Formula & Space group & System & Functional & Remark & Theoretical direct gap E$_g$,dir [eV] & lab value \\
\hline
MoSTe & R3m, rhombohedral & - & GW (G0W0@PBE) & - & 1.845 & - \\
CdZnSSe & P3m1 & -1.2% biaxial strain in the (0001) plane & HSE06@PBE & - & 2.010 & Cd0.5Zn0.5S0.5Se0.5 (wurtzite, P63mc): band gap 2.43 eV (film, 300 K, optical transmission) \\
GaO$_4$P & I$\bar{4}$, tetragonal & - & HSE06@PBE & - & 6.748 & GaO4P (P3121): band gap 7.1 eV \\
Li2SbVO6 & R-3 & - & r2SCAN+rVV10 & - & 2.199 & - \\
LiNa$_2$S$_3$ & Amm2, orthorhombic & (001)-plane biaxial strain: -2% & HSE & - & 2.790 & - \\
rutile O$_2$Ti & P4$_2$/mnm, tetragonal & (001)-plane biaxial strain: -3% & HSEsol & - & 3.357 & unstrained O2Ti (rutile, P42/mnm): smallest direct gap 3.2 eV \\
zinc-blende InN & - & - & HSEsol & - & 0.477 & band gap 0.61 eV (zincblende, direct) \\
SbTe$_3$Tl$_3$ & R3m, rhombohedral & - & GW (G0W0@PBE) & - & 0.544 & - \\
alpha-quartz SiO2 & P3221 & +2% biaxial strain in the (0001) plane & GGA-PBE & - & 6.052 & unstrained SiO2 (P42/mnm): optical gap 8.75 eV (single crystal, 290 K, optical absorption threshold) \\
Ge$_2$Si$_3$ & C2/m, monoclinic & (001)-plane biaxial strain: +2.4% & RPBE & - & 0.676 & - \\
La$_2$N$_2$S$_2$Ti & P$\bar{6}$m2, hexagonal & - & GGA-PBEsol & - & 0.259 & - \\
Ge2NBr & - & sheet & HSE06@PBE & - & 1.687 & - \\
Mg$_4$S$_2$SeTe & Cm, monoclinic & - & MS2 & - & 2.594 & - \\
cubic PbTiO3 & Pm-3m & - & GGA-PBE & - & 1.649 & - \\
berlinite (AlO$_4$P) & - & - & PBEsol+D3(BJ) & - & 5.850 & - \\
Al$_3$N$_4$Y & P$\bar{4}$3m, cubic & - & WC & - & 3.118 & - \\
Ba2ZrTiO6 & Fm-3m & -0.5% uniaxial strain along [110] & revTPSS & - & 2.493 & - \\
Al$_3$As$_2$P & I$\bar{4}$m2, tetragonal & uniaxial strain ε = +2.25% along [100] & HSE06@PBE & - & 2.357 & - \\
MoSTe$_3$W & P3m1, trigonal & - & HSE & - & 0.790 & - \\
InSSb$_3$Se$_3$Te$_2$ & Cm, monoclinic & - & r2SCAN+D3(BJ) & - & 0.651 & - \\
rutile GeO$_2$ & P4$_2$/mnm, tetragonal & +2% strain along the [001] axis, no transverse cell relaxation & HSE06@PBE & - & 3.069 & unstrained GeO2 (rutile, P42/mnm): band gap 4.68 eV (10 K, optical absorption) \\
O$_6$Si$_2$Sn & C222, orthorhombic & - & HSE06@PBE & - & 5.000 & - \\
ZnCdBi4O12 & Pm & - & RPBE & doubtful: the gap is so narrow that the bands may be crossed or inverted & 0.067 & - \\
S$_2$W & - & freestanding sheet & GGA-PBEsol & - & 1.937 & - \\
O$_{10}$Si$_3$Sn$_2$ & C2, monoclinic & at the lattice parameters of Ge$_2$Si$_3$O$_{10}$ & HSE06@PBE & - & 5.436 & - \\
YPtSb & F-43m & - & AM05 & - & 0.387 & band gap 0.16 eV (high-temperature resistivity) \\
WMo3S2Se6 & Cm & -4.5% biaxial strain in the (100) plane, other dimensions held & GFN1-xTB (tight binding) & doubtful: it relaxed to a cell whose proportions differ from the given one's by over 8% & 1.135 & - \\
AsCu$_3$S$_4$ & Pmn2$_1$, orthorhombic & (001)-plane biaxial strain: -1.6% & SCAN & - & 0.228 & unstrained AsCu3S4 (Pmn21): smallest direct gap 1.44 eV (optical and photocurrent spectra) \\
Sr2PbTiO6 & P4mm & +3% shear strain between [110] and [001] & mBJ & - & 2.237 & - \\
AgBr$_2$In & P$\bar{3}$m1, trigonal & (0001)-plane biaxial strain: +4.5% & B3LYP & - & 2.743 & - \\
HfO$_8$Ti$_2$Zr & C222, orthorhombic & (001) in-plane biaxial strain of +1.5%, no out-of-plane cell relaxation & B3LYP & - & 4.002 & - \\
AlGa$_2$InSe$_6$ & R3, rhombohedral & - & r²SCAN & doubtful: the gap is so narrow that the bands may be crossed or inverted & 0.320 & - \\